Calculated properties

| Formula | Space group | Method | K_0 [GPa] | experimental value |
|---|---|---|---|---|
| FeCoSi4 | Imma, orthorhombic | MACE-MPA-0 (machine-learned potential) | 165 | - |
| BaEu3O4 | Pm-3m, cubic | PBE | 86 | - |
| BaSrZrSnO6 | P4_2/mmc, tetragonal | MACE-MPA-0 (machine-learned potential) | 142 | - |
| TaNbP2 | P-6, hexagonal | PET-OMat-S (machine-learned potential) | 143 | - |
| FeNiF4 | Cmmm, orthorhombic | PBE | 103 | - |
| spinel Co2TiO4 | Fd-3m | PBEsol | 201 | Co2TiO4 (alloy, Fd-3m): bulk modulus 162 GPa (ultrasonic pulse echo) |
| TiW3C2N2 | P3m1 | PET-OMAD-S (machine-learned potential) | 325 | - |
| dicobalt phosphide | Fm-3m, cubic | PBEsol | 248 | - |